HSE06+SOC run on Cd4MnSe4Te [I-4, tetragonal], P-for-Te substitution, substitution level 1/4 finished: calculated max. energy gap near EF = 1.127 eV, total spin moment per cell = 18.99 μ_B, maximum local spin moment = 4.448 μ_B, maximum on-site orbital magnetic moment (absolute value) = 0.047 μ_B
HLE16 run on YTaN2O [Pmc2_1, orthorhombic], Zr-for-Y substitution (next to 6 N and 2 O), substitution level 1/8 finished: calculated max. energy gap near EF = 1.488 eV, calculated ε(lowest unoccupied) − ε(highest occupied) = 0.000 eV; vs lab value: undoped YTaN2O (alloy, Pnma): band gap = 2.1 eV (diffuse reflectance)
MGGAC run on BaLa2O4 [Cmcm, orthorhombic], neutral interstitial Ba, calculated in a cell of 28 atoms finished: calculated max. energy gap near EF = 2.856 eV, calculated ε(lowest unoccupied) − ε(highest occupied) = 0.000 eV
N12-SX run on CsYZnTe3 [Cmcm, orthorhombic], Bi-for-Y substitution, substitution level 1/6 finished: calculated max. energy gap near EF = 2.249 eV, calculated ε(lowest unoccupied) − ε(highest occupied) = 2.249 eV
N12-SX run on Na2NbVS4 [P-6m2, hexagonal] (remark: doubtful: a missing or small moment may come from starting with too little spin, or none) finished: calculated max. energy gap near EF = 0.267 eV, calculated ε(lowest unoccupied) − ε(highest occupied) = 0.267 eV
DFT-PBEsol run on Mg3ZnS4 [P-43m, cubic], Cl-for-S substitution, substitution level 1/16 finished: calculated max. energy gap near EF = 2.727 eV, calculated ε(lowest unoccupied) − ε(highest occupied) = 0.000 eV
DFT (r2SCAN) run on Mg3CdZn4S8 [P3m1, trigonal], Ag-for-Mg substitution (site 1 of 3), substitution level 1/9 (remark: doubtful: the moment doesn't fit the electron count, so bands are partly filled on this k-mesh) finished: calculated max. energy gap near EF = 2.214 eV, calculated ε(lowest unoccupied) − ε(highest occupied) = 0.000 eV
hybrid DFT (HSE06) run on Y2CN2O2 [P63/mmc], B substituting for C, 1 in 6 finished: calculated max. energy gap near EF = 4.009 eV, calculated ε(lowest unoccupied) − ε(highest occupied) = 0.859 eV, total spin moment per cell = 1 μ_B, maximum local spin moment = 0.331 μ_B